DFT-PBE run on ScBiO3 (space group R3c), Sn substituting for Sc, 1 in 6 finished: cell parameter a = 5.828 angstrom, c lattice constant = 14.68 angstrom, average nearest-neighbor distance at the 6-coordinate dopant site = 2.246 angstrom, ΔV/V (per-atom volumes) = 1.906 %
DFT-r2SCAN run on (11-20) rhombohedral ordered Cd0.8Hg0.2S surface (space group R3m, no. 160), 8.3 Å film finished: EA = 4.3 eV
PET-MAD-S 1.6 (machine-learned potential) run on trigonal AlAsGaSb (space group P3m1, no. 156) finished: volume = 26 Å³/atom
TPSS run on hexagonal MoSi2, Bi_Si center, 1 in 18 (remark: doubtful: it includes the strain energy of another functional's geometry) finished: substitution energy = 4.6 eV
HSEsol run on (11-20) rhombohedral Al4C3 surface, 8.3 Å film finished: EA = 3.6 eV
DFT-PBE run on monoclinic AlB2Ga3P6 (space group Pm, no. 6), P_Ga^{0} center (site 3 of 3), 24-atom cell, from the pure elements finished: energy of formation = 2.0 eV
DFT-PBEsol run on rhombohedral bismuth ruthenium oxide (BiRuO3) (space group R3c, no. 161) (remark: doubtful) finished: electronic density of states near the Fermi level (within about 0.4 eV) = 0.626 states/eV per atom
DFT (LDA) run on (11-20) trigonal Al3AsP2 surface (space group P3m1, no. 156), 9.8 Å film finished: IP = 5.7 eV
DFT-PBE run on galena (PbS), (1 1 0) face, 8.5 Å film finished: mean nearest-neighbor separation = 2.750 angstrom, film thickness t from the outermost nuclear positions = 6.499 angstrom, shortest interatomic distance = 2.746 angstrom
WC run on (1 0 0) theta-Al2O3 surface, 11.6 Å film finished: computed VBM–CBM gap = 4.2 eV; vs lab value: bulk Al2O3 (θ, C2/m): band gap 7.4 eV
DFT-PBEsol run on CSZr2 MAX phase, V_C^{0} center, 32-atom cell, from the pure elements finished: energy of formation = 3.0 eV
PET-MAD-S 1.6 (machine-learned potential) run on NbAsP (space group Cm) finished: volume = 17 Å³/atom
PET-OMAD-S (machine-learned potential) run on SnSi4CGe4 (space group Imm2) finished: lowest zone-center optical phonon frequency (negative if imaginary) = 60.85 1/cm
DFT-r2SCAN run on hexagonal potassium tin arsenide (KSnAs) (space group P63mc, no. 186), (10-10) face, 7.1 Å film finished: mean nearest-neighbor separation = 2.859 angstrom, film thickness t from the outermost nuclear positions = 6.197 angstrom, shortest interatomic distance = 2.682 angstrom
PBE+D3(BJ) run on monoclinic hafnium vanadium selenide (HfVSe4) (space group C2/m, no. 12), sheet, 1 layer finished: magnetization M = 0.2 μB/atom
DFT-r2SCAN run on orthorhombic sodium scandium bismuth antimonide (NaScBi2Sb2) (space group Amm2, no. 38) finished: electronic density of states near the Fermi level (within about 0.4 eV) = 0.368 states/eV per atom
PBE+D3(BJ) run on Bi2Te3-type In2Te3 (space group R-3m), Bi substituting for Te (6-fold site), 4.76% Bi finished: electronic density of states near the Fermi level (within about 0.4 eV) = 0.371 states/eV per atom
PET-OMat-S (machine-learned potential) run on (11-20) trigonal CGe2Si3 surface (space group P3m1, no. 156), 3.6 Å film finished: E_surf = 0.5 J m-2
DFT-PBEsol run on (1 0 0) monoclinic intermetallic Mg4PdZn surface (space group C2/m, no. 12), 10.0 Å film finished: work function = 2.7 eV
DFT-PBE run on (1 0 0) C54 Si2Ti surface (space group Fddd, no. 70), 4.8 Å film finished: E_surf = 1.9 J m-2
DFT (LDA) run on trigonal S2Se2TiZr (space group P3m1, no. 156), I_Se center (next to 3 Zr), under -3% of biaxial strain in the (0001) plane, 1 in 8 finished: computed energy gap between occupied and unoccupied states = 0.000 eV
DFT (LDA) run on SnO (space group Pmn21), sheet, 2 layers finished: EA = 3.5 eV; vs lab value: SnO (P4/nmm): electron affinity 3.8 eV (printed film about 4 nm thick, UPS)
HSE06@PBE run on stishovite (O2Si), (1 0 0) face, 19.0 Å film finished: computed VBM–CBM gap = 6.4 eV; vs lab value: bulk O2Si (P42/mnm): optical gap 8.75 eV (single crystal, 290 K, optical absorption threshold)
PBE+D3 run on (10-10) 2H-CSi surface (space group P63mc, no. 186), 10.7 Å film, hydrogen-capped finished: EA = 2.2 eV